Cd6S2Se3Te (Cm), +1.6% biaxial strain in the (001) plane, other dimensions held by PBE0-1/3 → theoretical band gap 2.40 eV
Ti2Ru7 (Fmmm), on the lattice of Ti2Co7 by BEEF-vdW → density of states within about 0.2 eV of the Fermi energy 1.027 states/eV per atom
Mn<sub>2</sub>Ga<sub>5</sub> (P4/mbm), at 6 GPa by DFT (PBEsol) → net spin moment 0.53 μ_B/atom [experimental value: Mn2Ga5 (P4/mbm) at ambient pressure: saturation moment per atom = 0.3871 μB (magnetisation measurement)]
FePt<sub>2</sub>Co (Pmmm) by vdW-DF-cx → density of states within about 0.2 eV of the Fermi energy 1.041 states/eV per atom, Fermi velocity averaged over the Fermi surface 2.989 10⁵ m/s, spin polarization P close to the Fermi level -61.99 %, maximum local spin moment 2.986 μB
tetragonal potassium manganese fluoride (I4/mcm) by HSE12 (remark: not the ground state) → maximum local spin moment 4.665 μB [experimental value: KMnF3 (Pnma): ordered moment = 4.8 μB (for Mn, give or take 0.2, at 10 K, by neutron diffraction, on a powder)]
cadmium metastannate (CdSnO<sub>3</sub>) (R-3c), +2% biaxial strain in the (0001) plane by DFT (PBEsol) → theoretical band gap 0.54 eV [experimental value: unstrained CdSnO3 (perovskite): band gap = 3.0 eV]
CoC<sub>4</sub>N<sub>2</sub>H<sub>4</sub>I<sub>2</sub> (Cmmm) by rVV10 → net spin moment 0.08 μ_B/atom
cesium cobalt trichloride (CsCoCl<sub>3</sub>) (P6<sub>3</sub>/mmc) by DFT (LDA) → net spin moment 0.60 μ_B/atom
AgCuIn<sub>2</sub>Se<sub>4</sub> (I-42m) by DFT (PBEsol) → theoretical band gap 0.00 eV [experimental value: AgCuIn2Se4 (alloy, I-42d): band gap = 1.14 eV (film, optical absorption)]
MgZn<sub>7</sub>O<sub>8</sub> (Cm), +0.8% biaxial strain in the (100) plane by DFT (r2SCAN) → longest center-to-vertex distance in the O coordination polyhedron 1.993 Å, out-of-plane strain normal to (100) -0.957 %
Ag<sub>8</sub>Pb (I4/mmm) by DFT (PBEsol) (remark: doubtful: the k-mesh, or the interpolation on it, may be too coarse) → density of states within about 0.2 eV of the Fermi energy 0.232 states/eV per atom
Nb<sub>2</sub>Pt<sub>2</sub>S<sub>7</sub>Te (Pm) by r2SCAN+D3(BJ) → theoretical band gap 0.24 eV
Ba<sub>2</sub>Mg<sub>2</sub>Sb<sub>3</sub> (C2/m) by DFT (r2SCAN) → cell volume per atom 34.6 A^3/atom
SbInO<sub>3</sub> (Pnma) by DFT (PBEsol) → cell volume per atom 13.3 A^3/atom
Zn<sub>3</sub>CdHgSeTe<sub>4</sub> (Pm), +3% uniaxial strain along [010] by SevenNet-l3i5 (machine-learned potential) → E(ε) − E(0) 3.455 meV per atom, uniaxial stress (+ tensile, − compressive) 1.194 GPa
URhIn (P-62m), +0.5% biaxial strain in the (0001) plane by hybrid DFT (HSE06) → net spin moment 0.80 μ_B/atom
Al<sub>2</sub>Se<sub>3</sub>S<sub>2</sub> (Cm), -2% uniaxial strain along [010] by r2SCAN0 → theoretical lowest direct bandgap 3.813 eV
potassium cyanide (KCN) (Cc), at 1 GPa by HSE06+BSE → median energy of optical transitions 9.761 eV
Y<sub>3</sub>ZnGa<sub>2</sub> (I4/mmm), I4/mmm order with 67% unlike pairs by PET-MAD-S 1.6 (machine-learned potential) → Voigt–Reuss–Hill shear modulus 30.57 GPa, polycrystalline Young's modulus (Hill) 78.73 GPa, Γ-point frequency of the computational cell's topmost phonon branch 181.2 cm^-1, energy difference ΔE with respect to the P4/mmm ordered configuration -16.89 meV per atom, Hill-averaged Poisson ratio 0.288, longitudinal sound velocity v<sub>l</sub> (polycrystalline) 4.220 km/s
CdHg3Mg4S2Se6 (Cm), -2% uniaxial strain along [010] by hybrid DFT (HSE06) → unit cell dimension a 28.63 Å, lattice parameter b 4.168 Å, lattice parameter c 7.430 Å, mass density 5.232 g cm⁻³, ⟨d<sub>NN</sub>⟩ 2.559 Å, minimum first-shell coordination distance d<sub>min</sub> of S 2.451 Å
Rb2PbHfSe4 (P2/m), on the lattice of K2PbHfSe4 by DFT (r2SCAN) → Voigt–Reuss–Hill shear modulus 26.78 GPa, polycrystalline Young's modulus (Hill) 67.98 GPa, Hill-averaged Poisson ratio 0.269, longitudinal sound velocity v<sub>l</sub> (polycrystalline) 3.677 km/s, S-wave velocity of the polycrystalline material 2.066 km/s
MgPb<sub>3</sub>S<sub>4</sub> (C2/m), +2% biaxial strain in the (001) plane, other dimensions held by rSCAN → harmonic mean of the directional hole effective masses 0.272 m_0
Fe<sub>2</sub>Li<sub>6</sub>CuAg (Cm) by DFT (PBEsol) → cell volume per atom 14.1 A^3/atom
Cu2NiSn (P4/mmm) by hybrid DFT (HSE06) → bulk modulus B 132 GPa